DFT results

[PBEsol] As7 Ga5 In2 (space group R3m, no. 160): GH = 35.99 GPa, Young's modulus E in the Hill approximation = 90.83 GPa, elastic stiffness c11 = 116.0 GPa, elastic stiffness c12 = 39.07 GPa, elastic stiffness c13 = 33.09 GPa, elastic stiffness c33 = 130.0 GPa
[PBEsol] zinc blende BeS (space group F-43m, no. 216), biaxial ε∥ = -1.5%, (001) plane: calculated Eg (direct) = 5.482 eV
[HISS] YAgAuIn (space group I-4m2): volume per atom = 20.9 Å³ per atom
[r²SCAN] LiNbO3-type LiTaO3, (0001)-plane biaxial strain: +4.5%, cell clamped out of plane: strain energy per atom = 33.41 meV/atom, ⟨σ∥⟩ (tension positive) = 10.13 GPa
[PBEsol] Pb2HfZrO6 (space group P1), at 6 GPa (remark: doubtful): average nearest-neighbor distance ⟨dNN⟩ = 2.112 angstrom
[PBEsol] In1 Mg2 Na1 S3 Se1 (space group Cm, no. 8): hole effective mass (harmonic mean over directions) = 0.793 m0, GH = 12.42 GPa, Young's modulus E in the Hill approximation = 34.08 GPa, maximum zone-centre vibrational frequency of the computational cell = 331.0 1/cm, energy relative to the composition-weighted average of NaMg2InSe4 and NaMg2InS4 in their I-42m forms = 1.699 meV/atom, Poisson's ratio (Voigt–Reuss–Hill average) = 0.372
[PBEsol] Cd1 O7 Zn6 (space group R3m, no. 160): volume per atom = 12.3 Å³ per atom
[vdW-DF-C09] F6 Mn1 Pb1 (space group R-3m, no. 166): magnetic moment per atom = 0.38 μ_B/atom
[PBEsol] Cl1 Cs1 F2 (space group C2/m, no. 12): electron effective mass m* = 1.46 m0
[r²SCAN] PtSbTe (space group Pmn21): electron-phonon resistivity at 300 K = 31.2 uOhm cm
[r²SCAN] Au1 Rb1 Se1 (space group Cmcm, no. 63): hole effective mass (harmonic mean over directions) = 0.835 m0
[BEEF-vdW] K1 La1 Se2 (space group P63/mmc, no. 194): hole effective mass (harmonic mean over directions) = 1.270 m0, GH = 18.15 GPa, Young's modulus E in the Hill approximation = 45.68 GPa, elastic stiffness c11 = 62.29 GPa, elastic stiffness c12 = 20.99 GPa
[PBEsol] Al3 Ir4 Mo1 (space group P4/mmm, no. 123): volume per atom = 13.9 Å³ per atom
[MACE-MPA-0 (machine-learned potential)] double perovskite Ba2ErSbO6: volume per atom = 15.2 Å³ per atom [experiment: volume 14.80 Å³/atom (diffraction)]
[r²SCAN] Au1 Fe2 Rh1 (space group C2/m, no. 12): DOS within ~0.4 eV of EF = 0.640 states/eV per atom, spin polarization ratio near the Fermi energy = -59.21 %, maximum spin magnetic moment on a single atom = 3.269 μ_B
[r²SCAN] Ga2 S4 Sb1 (space group I4/m, no. 87), biaxial ε∥ = +2.4%, (001) plane: lowest ω_opt(Γ) (< 0 if imaginary) = -45.81 1/cm